Calculated properties

Task: estimate the PBEsol+DMFT at 600 K with a fixed double counting result for NiPdCu2 (P4/mmm) (double counting: fixed, bands: pbesol, kelvin: 600).
Answer: magnetic ions' share of the states at the poorer edge of the gap by DMFT, taken as 0 if there is no gap or a wide band sets it 0.00 %

Q: What does r²SCAN give for Ca2SiO4 (calcium orthosilicate) (No. 12)?
A: The volume is 13.4 Å³ per atom.
When Ca2SiO4 (P21/c) is measured, the volume is 12.32 Å³/atom (diffraction).

Task: estimate the r²SCAN result for Ca5MgFe4(CO3)12 (No. 2).
Answer: theoretical band gap 1.77 eV

Q: What does r2SCAN+rVV10 give for Y2GeTe4 (Imma)?
A: The theoretical band gap is 0.96 eV.

Task: estimate the r2SCAN+rVV10 result for a (011) slab of Mn2TeCl2 (No. 72).
Answer: surface energy 0.31 J/m²

Q: What does r²SCAN give for MnFeRu4Sn2 (No. 123)?
A: The theoretical band gap is 0.00 eV.

Task: estimate the r2SCAN+rVV10 result for Zr2Te3F2 (No. 2) (no spin).
Answer: volume 26.3 Å³ per atom

Task: estimate the r2SCAN+rVV10 result for a (101) slab of Ba2As (No. 139).
Answer: surface energy 0.47 J/m²

Task: estimate the r2SCAN+rVV10 result for Zn2Nb2Te5 (No. 1).
Answer: density 6.38 g/cm³, energy above competing phases 61 meV/atom, cohesive energy 3.76 eV/atom and states at Fermi level 0.26 per eV per atom

Task: estimate the r2SCAN+rVV10 result for CuP2 (P21/c).
Answer: formation energy -0.17 eV per atom
When it is measured, the formation enthalpy is -29 kcal/mol (298 K).

Q: What does r²SCAN give for Ta6BiSb (No. 200)?
A: The density is 15.74 g/cm³, the energy above competing phases is 134 meV/atom, the cohesive energy is 6.55 eV/atom and the states at Fermi level is 0.30 per eV per atom.

Task: estimate the r²SCAN result for AlMo3N5 (No. 162).
Answer: density 6.98 g/cm³, energy above competing phases 103 meV/atom, cohesive energy 5.63 eV/atom and states at Fermi level 0.10 per eV per atom

Task: estimate the r2SCAN+rVV10 result for NbNi2As3 (No. 164).
Answer: formation energy -0.49 eV per atom

Task: estimate the r²SCAN result for Fe6SiP2 (No. 174).
Answer: volume 11.2 Å³ per atom

Q: What does r²SCAN give for Pb2ZrTiO6 (lead zirconate titanate 50/50) (No. 99)?
A: The shear modulus is 47 GPa and the Young's modulus is 123 GPa.
As measured, PbZr0.5Ti0.5O3 (alloy) has a shear modulus of 30 GPa (ceramic, sample possibly porous).

Q: What does r²SCAN give for Ba2Sr3(BO3)3Cl (No. 20)?
A: The shear modulus is 25 GPa and the Young's modulus is 67 GPa.

Q: What does r²SCAN give for Mn3Al2Si4 (No. 63)?
A: The formation energy is -0.26 eV per atom.

Q: What does r2SCAN+rVV10 give for Fe2SeS2 (P1) (remark: the magnetic order is undecided)?
A: The net magnetic moment is 0.02 μB per atom.

Q: What does r²SCAN give for Y2AgGa (No. 11)?
A: The density is 6.05 g/cm³, the cohesive energy is 3.99 eV/atom and the states at Fermi level is 0.521 per eV per atom.

Task: estimate the r2SCAN+rVV10 result for BiPtO4 (P-1).
Answer: net magnetic moment 0.00 μB per atom

Task: estimate the r²SCAN result for LiZr2S3 (P321).
Answer: density 4.53 g/cm³, energy above competing phases 8 meV/atom, cohesive energy 5.42 eV/atom and states at Fermi level 0.12 per eV per atom

Q: What does r2SCAN+U give for Li3Mg2Mo3O8 (No. 199)?
A: The gain of the lowest order found, collinear or not, over the try's own is 11.4 meV per magnetic atom, the gain of a non-collinear order with the crystal held is 22.6 meV per magnetic atom, the gain of a non-collinear order over the lowest collinear one is 0.0 meV per magnetic atom, the gain of a non-coplanar order over the lowest flat or collinear one is 0.0 meV per magnetic atom, the lead of the lowest order, collinear or not, over parallel spins is 213 meV per magnetic atom and the magnetisation with spins free to turn is 0.00 T.

Q: What does r2SCAN+U+rVV10 give for Co2Sb2O5 (No. 58)?
A: The net magnetic moment is 0.00 μB per atom.

Q: What does r2SCAN+U+rVV10 give for Ga2TiO4Se (No. 72) (remark: the magnetic order is undecided)?
A: The largest atomic moment is 0.36 μB, the magnetisation is 0.05 T, the size of the spin polarisation at Fermi level is 23 % and the lead of parallel spins over the best other order is 0.0 meV per magnetic atom.